Calculated properties

Q: What does MACE-MPA-0 (machine-learned potential) give for cubic diamond (C) (-1% strain applied along the [001] axis)?
A: The volume is 6 Å³ per atom.
As measured, unstrained C (Fd-3m) has a volume of 5.67 Å³/atom (323 K, diffraction).

Q: What does PBE0@PBE give for CsRbMg2Cl6 (P-6m2) (-1% biaxial strain in the (0001) plane)?
A: The theoretical band gap is 7.1 eV.

Task: estimate the RPBE result for AlTaO4 (P-4m2) (at 3 GPa).
Answer: theoretical smallest direct gap 3.230 eV

Task: estimate the HSEsol result for a sheet of Sb4S3Te3 (+2% biaxial strain in its plane).
Answer: theoretical smallest direct gap 1.356 eV

Task: estimate the MACE-MPA-0 (machine-learned potential) result for Ge4SiSn3 (Cm, No. 8) (+1% (001) biaxial strain).
Answer: energy relative to the unstrained cell 1.370 meV/atom and mean in-plane stress, positive in tension 0.791 GPa

Task: estimate the DFT-PBE result for Fe4HfTa (P6_3mc, No. 186) (-1.5% (0001) biaxial strain).
Answer: strain normal to the (0001) plane 1.074 %

Q: What does PBE+D3 give for anti-Ruddlesden-Popper OP2Sr4 (I4/mmm, No. 139) (biaxially strained by +4.5% in the (001) plane, cell otherwise fixed) (remark: doubtful)?
A: The mean electron effective mass is 0.17 electron masses.

Task: estimate the DFT-PBEsol result for CdHgSe2 (P-4m2, No. 115) (lattice fixed to that of CdHgS2) (remark: without LO-TO splitting).
Answer: highest zone-center phonon frequency 229 cm⁻¹

Task: estimate the DFT-PBE result for Cr3Dy2Ge12Mn9 (P2, No. 3).
Answer: lattice constant a 5.151 Å, lattice constant b 16.37 Å, lattice constant c 5.177 Å and β of the conventional cell 119.8 °

Task: estimate the DFT-PBEsol result for ScHg3C (Pm-3m).
Answer: formation energy 0.5 eV per atom

Q: What does DFT (r2SCAN) give for CuF5KNi (Imma, No. 74)?
A: The largest spin moment on one atom is 1.730 μB.

Q: What does DFT (r2SCAN) give for BeCSnTe (I2_12_12_1, No. 24) (under an applied pressure of 3 GPa)?
A: The lattice constant a is 5.101 Å, the lattice constant b is 5.179 Å, the lattice constant c is 11.35 Å, the density is 5.920 g/cm³, the mean distance to the nearest neighbour is 2.133 Å and the shortest distance from Te to its first shell of neighbours is 2.616 Å.

Q: What does LAK give for CoFeMn (I4mm, No. 107) (+2% strain applied along the [100] axis)?
A: The net magnetic moment is 2.5 μB per atom.

Q: What does DFT-PBE give for Bi2DyFO4 (P4/mmm, No. 123)?
A: The formation energy is -2.1 eV per atom.

Task: estimate the MACE-MPA-0 (machine-learned potential) result for HfWC2 (R-3m) (remark: without LO-TO splitting).
Answer: highest zone-center phonon frequency 651 cm⁻¹

Task: estimate the DFT-PBE result for BaCd2P2 (P-3m1, No. 164).
Answer: theoretical smallest direct gap 0.757 eV
When it is measured, the band gap is 1.46 eV (powder, photoluminescence).